AgCu2AsSe4 (space group I-42m) | TASK | computed band gap 0.0 eV
C40 TaSi2 (space group P6422, no. 181) | MACE-MPA-0 (machine-learned potential) | volume 14 Å³/atom; vs measured: volume 14.47 Å³/atom (diffraction)
LiBa2TiO6 (space group Fm-3m, no. 225) | MACE-MPA-0 (machine-learned potential) | volume 14 Å³/atom
PdAgN2 (space group P63/mmc, no. 194) | MACE-MPA-0 (machine-learned potential) | volume 13 Å³/atom
La3FeBi (space group R3m, no. 160) | GGA-PBEsol | density of states within about 0.2 eV of the Fermi level 0.866 states/eV per atom
LaScCu2O2Te2 (space group P4mm, no. 99) | AM05+U | computed smallest direct gap 1.004 eV
LuTiSbO6 (space group P312, no. 149) | vdW-DF2 | volume 13 Å³/atom
Mn3Fe2 (space group P4/mmm, no. 123) | r²SCAN (remark: doubtful: it relaxed to a cell whose proportions differ from the given one's by over 8%) | lowest optical phonon at the zone centre (negative if imaginary) 75.77 cm⁻¹
Mo4B2SnGe (space group P-6m2) | r²SCAN | density of states within about 0.2 eV of the Fermi level 0.466 states/eV per atom
Cu2ZnSiO4 (space group I-4) | HSEsol | volume 11 Å³/atom
InSn (space group Pm-3m, no. 221) | r2SCAN+SOC | formation energy 0.1 eV/atom
CsCdBiBr6 (space group P312) | r2SCAN+D3(BJ) | formation energy -1.4 eV/atom
Lu4SnC2Sb (space group P-6m2), on the lattice of Sc4SnC2Sb | HSE | computed band gap 0.0 eV
PtAg3 (space group Pm-3m, no. 221) | rVV10 | lowest optical phonon at the zone centre (negative if imaginary) 105.0 cm⁻¹
CuAl (space group Pnma, no. 62), at the lattice parameters of AuAl | GGA-PBEsol (remark: without LO-TO splitting) | highest zone-center phonon frequency 250 cm-1
Ca2O2BrCl2 (space group C2/m, no. 12) | GGA-PBEsol | transverse speed of sound in a polycrystal 2.188 km/s | elastic Debye temperature 264.9 K
Ca2NiPd (space group Fm-3m, no. 225), at the lattice parameters of Ca2PtPd | PBEsol+DMFT | largest lasting moment of a d shell in the paramagnet 0.113 μB | largest instantaneous moment of a d shell 0.853 μB | mass enhancement of the quasiparticles 1.232
PdNi2Al (space group P4/mmm, no. 123) | r2SCAN+rVV10 | density of states within about 0.2 eV of the Fermi level 0.597 states/eV per atom | mean Fermi velocity 3.274 10⁵ m/s | spin polarisation near the Fermi level -64.91 % | largest spin moment on one atom 0.446 μB
Zr3S5Se (space group Cm, no. 8) | r2SCAN+D3(BJ) | volume 23 Å³/atom
LaCeIr2Ga6 (space group Amm2, no. 38) | r²SCAN | mean distance from Ce to its 16 nearest neighbours 3.335 Å
LaCoP (space group I41md, no. 109), (001) in-plane biaxial strain of +0.8% | r2SCAN+SOC | density of states within about 0.2 eV of the Fermi level 1.020 states/eV per atom | energy relative to the unstrained cell 1.455 meV/atom | mean in-plane stress, positive in tension 1.407 GPa
AlSbSe3 (space group C2/m, no. 12) | HSE06+D3(BJ) | computed band gap 1.4 eV
Ca2SnP2 (space group Cmc21, no. 36) | PET-MAD-S 1.6 (machine-learned potential) | volume 24 Å³/atom
Au3GaBi2 (space group I4/mmm, no. 139) | HSE | formation energy 0.0 eV/atom
Ge4SF6 (space group R3, no. 146), external pressure of 3 GPa | HSE06+D3(BJ) | computed band gap 3.8 eV
TiMoCN (space group P-3m1) | PET-MAD-S 1.6 (machine-learned potential) | elastic constant C44 159.9 GPa | Poisson's ratio (Hill average) 0.223 | longitudinal speed of sound in a polycrystal 8.350 km/s | transverse speed of sound in a polycrystal 4.987 km/s | elastic Debye temperature 756.6 K
SnGe5 (space group P3m1, no. 156), external pressure of 4.5 GPa | r²SCAN | volume 23 Å³/atom
4H hexagonal Ag, (0001) in-plane biaxial strain of +1% | GFN1-xTB (tight binding) (remark: without LO-TO splitting) | highest zone-center phonon frequency 169 cm-1
GaSbO4 (space group P2/c, no. 13) | HSE | computed smallest direct gap 3.450 eV
CsRb2BiF6 (space group R3, no. 146) | GGA-PBEsol | lowest optical phonon at the zone centre (negative if imaginary) 60.02 cm⁻¹ | mean electronic relative permittivity 2.273 | long-wavelength refractive index (mean over directions) 1.508 | birefringence (extraordinary less ordinary index) -0.015
ordered CaAuAs0.5P0.5 (space group P3m1, no. 156), sheared by +5.4% between the [0001] and [11-20] axes | r²SCAN (remark: doubtful) | energy relative to the unstrained cell 5.270 meV/atom | shear stress 1.449 GPa
In2Ga2BAs5 (space group I-4m2, no. 119) | LAK | computed band gap 0.5 eV